First-principles data

Task: estimate the DFT-LDA result for SnSi2Ge3 [P3m1] (+0.5% [0001] uniaxial strain).
Answer: volume per atom 23.0 Å^3/atom

Task: estimate the GFN1-xTB (tight binding) result for ordered Si0.5Sn0.5 [Pmm2].
Answer: volume per atom 27.1 Å^3/atom

Q: What does MACE-MPA-0+D3(BJ) (machine-learned potential) give for silver(I) sulfide [Cmcm] (optimized starting from the Cmc2_1 phase) (remark: doubtful: it relaxed to a cell whose proportions differ from the given one's by over 8%)?
A: The volume per atom is 19.1 Å^3/atom.
In experiments on Ag2S (P21/c), the volume is 17.97 Å³/atom (diffraction).

Task: estimate the DFT-LDA result for Ni5Al3 [Cmmm] (-2% equibiaxial strain in (001)).
Answer: volume per atom 10.6 Å^3/atom

Task: estimate the DFT-LDA result for PtTe2 [P-3m1].
Answer: volume per atom 23.8 Å^3/atom
Experiment gives it a volume of 24.43 Å³/atom (diffraction).

Q: What does DFT-LDA give for CaSn2ZnO4 [P4mm] (at a pressure of 2 GPa)?
A: The volume per atom is 14.0 Å^3/atom.

Task: estimate the r²SCAN+D3(BJ)-ATM result for WSSe [Pm] (-3.6% biaxial strain in the (001) plane).
Answer: volume per atom 18.4 Å^3/atom

Q: What does DFT (PBEsol) give for Ga2AlPAs2 [P3m1]?
A: The volume per atom is 21.9 Å^3/atom.

Q: What does PET-OMat-S (machine-learned potential) give for wurtzite InP [P63mc]?
A: The volume per atom is 26.4 Å^3/atom.
In experiments on InP (F-43m), the volume is 25.03 Å³/atom (diffraction).

Q: What does rSCAN give for B1 barium monoselenide?
A: The volume per atom is 36.9 Å^3/atom.
In experiments on it, the volume is 35.94 Å³/atom (diffraction).

Task: estimate the DFT (r2SCAN) result for NaCl-type tin(II) sulfide.
Answer: volume per atom 24.5 Å^3/atom
In the lab, it shows a volume of 24.39 Å³/atom (diffraction).

Q: What does EAM (force field) give for TiCu2Al [P4mm] (remark: doubtful: it relaxed to a cell whose proportions differ from the given one's by over 8%)?
A: The volume per atom is 14.7 Å^3/atom.
Measurements on TiCu2Al (Fm-3m) find a volume of 13.66 Å³/atom (diffraction).

Q: What does DFT-LDA give for Li5HfNAs2 [P4/mmm]?
A: The volume per atom is 14.2 Å^3/atom.

Q: What does rev-vdW-DF2 give for LaTiAl4 [P6/mmm] (+4.5% uniaxial strain along [11-20])?
A: The volume per atom is 20.4 Å^3/atom.

Task: estimate the PET-MAD-S 1.6 (machine-learned potential) result for YLuO3 [P-3m1] (-0.5% biaxial strain in the (0001) plane).
Answer: volume per atom 13.0 Å^3/atom

Q: What does optB88-vdW give for Pb6C5Ge [P3m1]?
A: The volume per atom is 21.4 Å^3/atom.

Task: estimate the DFT-LDA result for ordered Ga0.25Al0.75Sb [P-4m2] (at a pressure of 8 GPa).
Answer: volume per atom 25.6 Å^3/atom

Task: estimate the PBE+D3(BJ) result for gamma-GaSe [R3m].
Answer: volume per atom 24.4 Å^3/atom
As measured, GaSe (P63/mmc) has a volume of 24.13 Å³/atom (diffraction).

Task: estimate the DFT (PBEsol) result for GaAlP2 [R3m].
Answer: volume per atom 20.6 Å^3/atom

Q: What does PET-OMAD-S (machine-learned potential) give for wurtzite lithium fluoride (+2% equibiaxial strain in (0001))?
A: The volume per atom is 10.1 Å^3/atom.
When unstrained LiF (Fm-3m) is measured, the volume is 8.17 Å³/atom (diffraction).

Q: What does DFT (PBEsol) give for Ca2PbTiO6 [I4/m]?
A: The volume per atom is 12.5 Å^3/atom.

Q: What does PBE+U give for TlMnW2O8 [P2/c]?
A: The volume per atom is 13.5 Å^3/atom.

Q: What does DFT-LDA give for In2GaPAs2 [Cm] (+1% biaxial strain in the (001) plane)?
A: The volume per atom is 25.1 Å^3/atom.

Q: What does MACE-MPA-0 (machine-learned potential) give for SnSi7 [P3m1] (+3.6% uniaxial strain along [0001])?
A: The volume per atom is 22.7 Å^3/atom.

Task: estimate the DFT (PBEsol) result for HfZrGe2Se8 [C222].
Answer: volume per atom 27.2 Å^3/atom

Q: What does DFT (PBE) give for cubic perovskite CaMoO3?
A: The volume per atom is 12.3 Å^3/atom.
As measured, CaMoO3 (Pnma) has a volume of 11.84 Å³/atom (diffraction).

Task: estimate the PET-MAD-S 1.6+D3(BJ) (machine-learned potential) result for LiYPCl [R3m] (+2.25% equibiaxial strain in (0001)).
Answer: volume per atom 22.3 Å^3/atom

Q: What does SCAN give for Ca4GeBr4 [P-43m]?
A: The volume per atom is 35.3 Å^3/atom.

Task: estimate the DFT-LDA result for trigonal tellurium (at a pressure of 4.5 GPa).
Answer: volume per atom 28.5 Å^3/atom
In experiments on Te (P3221) at ambient pressure, the volume is 33.77 Å³/atom (diffraction).

Task: estimate the DFT (PBE) result for Y3InN4 [R-3m].
Answer: volume per atom 14.3 Å^3/atom

Task: estimate the DFT (PBE) result for W3Re [R-3m].
Answer: volume per atom 15.7 Å^3/atom

Q: What does DFT (PBE) give for lutetium orthoniobate [Cmmm]?
A: The volume per atom is 13.1 Å^3/atom.